First-principles data

Ag6NiRh2Au3 intermetallic (Cmmm) / DFT-HSE06 / V/N 17 Å^3/atom
ordered CdSe0.25Te0.25S0.5 (Amm2) / PET-OMAD-S (machine-learned potential) / V/N 28 Å^3/atom
indium gallium selenide (InGa2Se3) (C2/m) / r2SCAN+D3(BJ) / V/N 26 Å^3/atom
ordered Hf0.5Zr0.5Re2 (P63mc) / DFT-r2SCAN / V/N 17 Å^3/atom
niobium ruthenium germanide (NbRu3Ge2) (P4/mmm) / r2SCAN+SOC / V/N 14 Å^3/atom
SrNa2Se2 (P-3m1) / DFT-PBEsol / V/N 27 Å^3/atom
Cu2HgSiS4 (I-42m) / DFT-r2SCAN / V/N 19 Å^3/atom
CsCl-type LuCd (Pm-3m) / PET-MAD-S 1.6 (machine-learned potential) / V/N 24 Å^3/atom
Li2H8AsPC2O6 (P21) / MACE-MPA-0+D3(BJ) (machine-learned potential) / V/N 11 Å^3/atom
niobium molybdenum oxide (NbMoO4) (I-4m2) / DFT-PBEsol / V/N 11 Å^3/atom
Ca2LaYIr2Zn2 (C2) / DFT-r2SCAN / V/N 24 Å^3/atom
Sr6AgMg intermetallic (Fmmm) / DFT-PBEsol (remark: doubtful: it relaxed to a cell whose proportions differ from the given one's by over 8%) / V/N 42 Å^3/atom
ordered CoSn0.5Ge0.5 (P21/c) / DFT-r2SCAN / V/N 15 Å^3/atom
CaCu2GeS4 (I-42m) / DFT-PBEsol / V/N 20 Å^3/atom
TiHf5Zr3 (P-62m) / r2SCAN+rVV10 / V/N 22 Å^3/atom
HCoOCl (P63mc) / SevenNet-0 (machine-learned potential) / V/N 14 Å^3/atom
B20 MnSi / PET-OMat-S (machine-learned potential) / V/N 12 Å^3/atom; vs lab value: volume 11.82 Å³/atom (diffraction)
CuAsO2 (C2) / DFT-PBEsol / V/N 15 Å^3/atom
Mg2Cd2AsSe2I (P1) / DFT-r2SCAN / V/N 30 Å^3/atom
ordered In0.25Ga0.75Te0.5Se0.5 (Cm) / SevenNet-l3i5+D3(BJ) (machine-learned potential) / V/N 29 Å^3/atom
cadmium mercury sulfide (CdHg2S3) (Imm2) / r2SCAN+rVV10 / V/N 25 Å^3/atom
CrPdAu2 intermetallic (P4/mmm) / DFT-PBEsol / V/N 16 Å^3/atom
lithium palladium iodide (Li2PdI6) (P-31m) / r2SCAN+D3(BJ) / V/N 32 Å^3/atom
ordered Ir2Si0.25Ge0.75 (Pm) / DFT-PBEsol / V/N 14 Å^3/atom